{"formula": "ordered W₀.₂₅Mo₀.₇₅O₃", "sg": "Pm, no. 6", "case": "-1% equibiaxial strain in (001)", "xc": "HSE06@PBE", "calculated lowest direct band-gap energy E_dir [eV]": 3.672}
{"formula": "Ta-Ru-Co-Pt compound TaRuCoPt", "sg": "P4mm, no. 99", "xc": "DFT (PBE)", "average volume per atom [Å³ per atom]": 14.6}
{"formula": "Mo-Ag compound MoAg", "sg": "P4/nmm, no. 129", "case": "constrained to the ZrAg lattice", "xc": "DFT (r2SCAN)", "density of states within about 0.2 eV of the Fermi energy [states/eV per atom]": 0.894, "Fermi velocity averaged over the Fermi surface [10⁵ m/s]": 3.824}
{"formula": "AlN", "case": "sheet, -0.8% uniaxial strain along a shortest lattice vector", "xc": "DFT (PBEsol)", "calculated lowest direct band-gap energy E_dir [eV]": 3.611}
{"formula": "Al₃B₅As₈", "sg": "Pm, no. 6", "xc": "PBE+D3(BJ)", "distance from arsenic to the closest atom in its first coordination shell [Å]": 2.009, "longest As–neighbour distance in the first coordination sphere [Å]": 2.194}
{"formula": "ordered Ta₀.₅Nb₀.₅SbO₅", "sg": "Pm, no. 6", "case": "+1.2% equibiaxial strain in (001)", "xc": "PET-MAD-S 1.6 (machine-learned potential)", "average volume per atom [Å³ per atom]": 13.9}
{"formula": "Hf₃SnO₈ (hafnium tin oxide)", "sg": "P4̄m2, no. 115", "case": "at 6 GPa", "xc": "GLLB-SC", "calculated lowest direct band-gap energy E_dir [eV]": 5.221}
{"formula": "Ni3Cu3Sn2", "sg": "R-3m", "xc": "LAK", "average volume per atom [Å³ per atom]": 13.9}
{"formula": "BaSrHf2O6", "sg": "P4/mmm", "xc": "PET-OMAD-S (machine-learned potential)", "average volume per atom [Å³ per atom]": 14.0}
{"formula": "SnZrO₃ (tin zirconium oxide)", "sg": "R3m, no. 160", "case": "biaxially strained by +1% in the (0001) plane, cell otherwise fixed", "xc": "PBE+D3(BJ)-ATM", "static εr": 27.3}
{"formula": "Li₂AuP (lithium gold phosphide)", "sg": "P6₃/mmc, no. 194", "case": "+2.4% equibiaxial strain in (0001)", "xc": "DFT (r2SCAN)", "lowest zone-centre optic mode frequency (negative when imaginary) [1/cm]": 36.41}
{"formula": "L12 VRh₃", "case": "+2.4% uniaxial deformation along [001], cell otherwise fixed", "xc": "MACE-MPA-0 (machine-learned potential)", "strain energy [meV atom⁻¹]": 9.936, "longitudinal stress in uniaxial tension (+) or compression (−) [GPa]": 9.318}
{"formula": "Ge2Si", "sg": "I4/mmm", "xc": "GFN1-xTB (tight binding)", "remark": "doubtful: it relaxed to a cell whose proportions differ from the given one's by over 8%", "K0 [GPa]": 43}
{"formula": "Ba₂TiSnO₆ (barium titanium tin oxide)", "sg": "P4/mmm, no. 123", "xc": "DFT (PBEsol)", "effective mass of electrons [mₑ]": 0.39}
{"formula": "SnReS₃Se", "sg": "P3m1, no. 156", "case": "-1.2% [0001] uniaxial strain", "xc": "DFT (LDA)", "density of states within about 0.2 eV of the Fermi energy [states/eV per atom]": 0.500}
{"formula": "rock-salt indium arsenide", "xc": "DFT (LDA)", "average volume per atom [Å³ per atom]": 22.1, "experiment": "InAs (F-43m): volume = 27.79 Å³/atom (diffraction)"}
{"formula": "NbW₂MoSe₈ (niobium tungsten molybdenum selenide)", "sg": "Imm2, no. 44", "case": "+2.25% equibiaxial strain in (010)", "xc": "DFT (r2SCAN)", "remark": "doubtful", "density of states within about 0.4 eV of the Fermi energy [states/eV per atom]": 0.256}
{"formula": "Mo₆SbS₈", "sg": "R3̄, no. 148", "case": "+3% equibiaxial strain in (0001)", "xc": "DFT (r2SCAN)", "unit-cell edge length a [Å]": 9.528, "unit-cell parameter c [Å]": 11.08, "calculated density [g/cm³]": 5.457, "average nearest-neighbor distance [Å]": 2.432, "distance from sulfur to the closest atom in its first coordination shell [Å]": 2.398, "longest S–neighbour distance in the first coordination sphere [Å]": 2.609}
{"formula": "PtS2", "case": "sheet", "xc": "DFT (r2SCAN)", "CBM depth below vacuum [eV]": 4.59}
{"formula": "Pt₂Ge (platinum germanide)", "sg": "Pnma, no. 62", "xc": "SCAN", "remark": "doubtful: it includes the strain energy of another functional's geometry", "E_form [eV atom⁻¹]": -0.38}
{"formula": "ordered Ge₀.₅Si₀.₅O₂", "sg": "P2₁, no. 4", "case": "at 2 GPa", "xc": "DFT (r2SCAN)", "calculated bandgap [eV]": 5.23}
{"formula": "H₄CuO₂Cl₂", "sg": "C2/m, no. 12", "xc": "revTPSS", "remark": "not the ground state", "net magnetic moment μ [μB per atom]": 0.11}
{"formula": "Ta₆NbC₇ (tantalum niobium carbide)", "sg": "Immm, no. 71", "case": "-2% equibiaxial strain in (010)", "xc": "DFT (PBEsol)", "average volume per atom [Å³ per atom]": 10.6}
{"formula": "pyrite-type magnesium fluoride", "case": "at 20 GPa", "xc": "SevenNet-0 (machine-learned potential)", "average volume per atom [Å³ per atom]": 9.0, "experiment": "MgF2 (P42/mnm) at ambient pressure: volume = 10.88 Å³/atom (diffraction)"}